{"compound": "millerite (NiS)", "space_group": "R3m", "method": "r2SCAN+D4", "a [Å]": 9.467, "length of lattice vector c [Å]": 3.119, "experiment": "a = 9.612 Å (millerite)"}
{"compound": "K₃GdF₆", "space_group": "P2₁/c", "method": "vdW-DF2", "a [Å]": 6.432, "lattice constant b [Å]": 6.715, "length of lattice vector c [Å]": 11.044, "lattice angle β [°]": 124.06, "experiment": "a = 6.376, b = 6.592 Å (single crystal, single-crystal X-ray diffraction, on the paper's own axes)"}